When CaSiN2 (Pbca) is measured, the volume is 12.11 Å³/atom (150 K, diffraction). When CaSiN2 (P4/nmm) is calculated with MACE-MPA-0 (machine-learned potential), the cell volume per atom is 11.8 Å³/atom.
When orthorhombic ordered Sn0.5Si0.5C (Pmm2, orthorhombic) is calculated with rev-vdW-DF2, the electronic DOS in a window of about ±0.2 eV centered on the Fermi energy is 0.336 states/eV per atom.
We ran rVV10 on trigonal BiClH2I3Sc (P3m1, trigonal) (remark: without LO-TO splitting) and found that its highest optical phonon frequency at Γ is 867 1/cm.
We ran rMS-RPBEl on tetragonal IrMn (P4/mmm, tetragonal) and found that its magnetic moment is 0.00 μB per atom.
We ran PBEsol on SnPbSi4CGe5 (R3) and found that its reflectance R at λ = 589 nm is 47.97 %, its index of refraction n for 589 nm light is 4.780, its optical extinction coefficient at a wavelength of 589 nm is 1.827, its index of refraction n for 193 nm light is 0.867 and its optical extinction coefficient at a wavelength of 193 nm is 2.510.
We ran LAK on Rb4CdAs2 (R-3m) (remark: doubtful: it includes the strain energy of another functional's geometry) and found that its heat of formation is -0.53 eV/atom.
When triclinic LaNbO6SrZn (P1, triclinic) (constrained to the BaLaZnNbO6 lattice) is calculated with HSE06, the calculated minimum vertical band gap is 5.034 eV.
When AuNiSn (P-62m) is calculated with PBEsol, the cell volume per atom is 16.5 Å³/atom.
We ran MN12-SX on AgLaO2 (R-3m) and found that its calculated minimum vertical band gap is 4.022 eV.
In the lab, unstrained InGaS3 (P61) shows a band gap of 2.73 eV (imaging spectroscopic ellipsometry). We ran r2SCAN+rVV10 on InGaS3 (Cmc21) (-2.4% biaxial strain in the (010) plane) and found that its calculated band gap E_g is 2.58 eV.
When PtAlIn (P4/nmm) (+2.25% uniaxial strain along [100]) is calculated with rev-vdW-DF2 (remark: doubtful), the E_strained − E_unstrained is 3.010 meV per atom.
When orthorhombic Co4Ge4NbTi2 (Immm, orthorhombic) (ε_biax = -0.75% in the (010) plane) is calculated with LDA, the calculated band gap E_g is 0.00 eV.
When hexagonal PdSe2Zr6 (P-62m, hexagonal) (pressurized to 5 GPa) is calculated with PBEsol, the electronic DOS in a window of about ±0.2 eV centered on the Fermi energy is 0.561 states/eV per atom.
When orthorhombic As5Ga3Sb2 (Imm2, orthorhombic) is calculated with r2SCANh, the calculated band gap E_g is 1.20 eV.
We ran rSCAN on a nanosheet of CoFeIP (remark: doubtful) and found that its electronic DOS in a window of about ±0.2 eV centered on the Fermi energy is 0.571 states/eV per atom.
We ran N12 on monoclinic As3SnZn2 (Cc, monoclinic) (remark: doubtful: it includes the strain energy of another functional's geometry) and found that its heat of formation is -0.06 eV/atom.
When tetragonal MnRu5Si4 (P4/mmm, tetragonal) is calculated with r²SCAN (remark: not the ground state; doubtful), the spin polarisation of the electronic states near the Fermi level is 54.73 %.
We ran HSE06 on monoclinic GaMgN3Si (Cc, monoclinic) (ε_biax = +1% in the (001) plane) and found that its calculated band gap E_g is 4.80 eV.
We ran SevenNet-l3i5 (machine-learned potential) on TaNi5 (F-43m) and found that its heat of formation is -0.20 eV/atom.
When monoclinic N3NbSr2 (C2/c, monoclinic) is calculated with HSE06, the calculated band gap E_g is 3.40 eV.
We ran r²SCAN on CdHgSeTe (Pmm2) and found that its unit-cell edge length a is 4.515 angstrom, its length of lattice vector b is 4.518 angstrom, its lattice parameter c is 6.330 angstrom, its calculated density is 6.682 g/cm^3, its mean distance to the closest neighbouring atom is 2.724 angstrom and its shortest center-to-vertex distance in the Hg coordination polyhedron is 2.718 angstrom.
When trigonal PtS6Se2W3 (P3m1, trigonal) (constrained to the Zr3PtS6Se2 lattice) is calculated with HSE06, the calculated band gap E_g is 0.00 eV.
When tetragonal InMnPt6 (P4/mmm, tetragonal) ([110], [001] shear strain component = +3.6%) is calculated with PBEsol, the reflectance R at λ = 589 nm is 62.56 %, the index of refraction n for 589 nm light is 3.865, the optical extinction coefficient at a wavelength of 589 nm is 4.198, the index of refraction n for 193 nm light is 1.782 and the optical extinction coefficient at a wavelength of 193 nm is 1.730.
We ran r²SCAN on hexagonal Rh2RuSn3U3 (P-6, hexagonal) (ε_biax = +1.5% in the (0001) plane) (remark: doubtful) and found that its cell volume per atom is 21.5 Å³/atom.